formula & space group & system & theory & remark & result & observed \\
\hline
monoclinic Fe$_{6}$ZnCdCa$_{8}$Si$_{16}$O$_{48}$ & No. 5 & - & r2SCAN+U & - & calculated band gap E$_{g}$ 2.9 eV & - \\
Si(CN2)2 & Pn-3m & - & r2SCAN, harmonic & - & min ω$_{opt}$(Γ) (r2SCAN, < 0 if imaginary) -65 cm⁻¹; r2SCAN frequency of the highest-lying Γ phonon before the LO-TO correction 2460 cm⁻¹; ω$_{min}$ at cell-doubling q-points (r2SCAN, negative if imaginary) -60 cm⁻¹; softest unstable phonon frequency calculated with the r2SCAN functional (negative, or 0 if there is none) -65 cm⁻¹; highest lattice vibrational frequency from the r2SCAN meta-GGA 2478 cm⁻¹ & - \\
triclinic Y$_{3}$HfP$_{4}$O$_{16}$ & No. 1 & - & hybrid DFT (HSE06) & - & calculated band gap E$_{g}$ 2.2 eV & - \\
tetragonal Cd$_{5}$OS$_{4}$ & No. 119 & - & r2SCAN+rVV10 & - & shear modulus 15 GPa; Young's modulus 42 GPa & - \\
Zr6ON5 & P63/mcm & - & hybrid DFT (HSE06) & - & calculated band gap E$_{g}$ 0.0 eV & - \\
In3AsS3 & Cm & neutral S vacancy, S-rich & DFT (r2SCAN) & - & energy of formation 2.5 eV & - \\
paolovite (SnPd$_{2}$) & - & - & DFT (r2SCAN) & - & minimum site-exchange energy of two unlike atoms 1.94 eV & - \\
rhombohedral Ru$_{3}$Sc$_{3}$Pa & No. 160 & - & DFT (r2SCAN) & - & bulk modulus K 128 GPa & - \\
trigonal Mg$_{2}$SrAs$_{2}$ & No. 164 & (10-11) slab & r2SCAN+rVV10 & - & surface energy σ 0.7 J/m2 & - \\
BaZr(BO3)2 & R-3c & - & DFT (r2SCAN) & - & mass per unit volume 4.37 g/cc; E$_{hull}$ (compound itself excluded from the hull) -24 meV per atom; cohesive energy of the solid 6.89 eV per atom & - \\
ErMgPd & P-62m & - & DFT (r2SCAN) & - & elongation of the equilibrium crystal habit 1.02; flatness of the crystal's equilibrium form 1; percentage area of the main crystallographic form in the equilibrium habit 44 %; surface energy weighted by Wulff facet area fractions 1.12 J/m2; E$_{form}$ (5 nm NP) -0.526 eV per atom; equilibrium crystal shape (ECS) sphericity Ψ 0.96 & - \\
orthorhombic Tl$_{2}$SeS & No. 69 & - & DFT (r2SCAN) & - & net magnetization 0.0 μ_B/atom & - \\
Bi8Ga16SeS31 & P1 & - & r2SCANh & - & formation energy from the elements -0.7 eV per atom & - \\
tetragonal Bi$_{3}$Tb$_{4}$Te & No. 139 & - & RPBE & +0.48 eV on another face & RPBE-calculated hydrogen adsorption energy ΔE_H* 0.17 eV & - \\
orthorhombic ZnZr$_{3}$N & No. 63 & - & r2SCAN+rVV10 & - & formation energy from the elements -1.0 eV per atom & - \\
MgCdZn2S4 & I-4 & - & r2SCAN+rVV10 & - & mean atomic volume 21 Å^3/atom & - \\
tetragonal BiBaKO$_{4}$ & No. 129 & - & r2SCAN+rVV10 & - & calculated band gap E$_{g}$ 1.4 eV & - \\
Zr6N5 & C2/m & - & DFT (r2SCAN) & - & r2SCAN full-QHA average linear CTE at 300 K 6.6 10⁻⁶/K; absolute ratio of negative- to positive-Grüneisen mode contributions to thermal expansion at 300 K, calculated with r²SCAN 0.00 % & - \\
monoclinic copper germanium sulfide & - & - & r2SCAN+rVV10 & - & formation energy from the elements -0.4 eV per atom & formation enthalpy = -213.7 kJ/mol (298 K, EMF with Cu4RbCl3I2 solid electrolyte) \\
Cd2ZnSe2S & Cmc21 & - & hybrid DFT (HSE06) & - & calculated min. direct gap 1.98 eV; calculated band gap with SOC 1.90 eV & - \\
monoclinic Cd$_{5}$Ag$_{5}$Mg$_{2}$ & No. 12 & - & DFT (r2SCAN) & - & calculated band gap E$_{g}$ 0.0 eV & - \\
NbSbO5 & C2/c & - & DFT (r2SCAN) & - & mass per unit volume 5.72 g/cc; E$_{hull}$ (compound itself excluded from the hull) 23 meV per atom; cohesive energy of the solid 5.47 eV per atom & - \\
Sr4Cu2O7 & P21/c & - & DFT (r2SCAN) & - & shear modulus 61 GPa; Young's modulus 153 GPa & - \\
zincblende indium antimonide & - & - & DFT (LDA) & - & net magnetization 0.0 μ_B/atom & - \\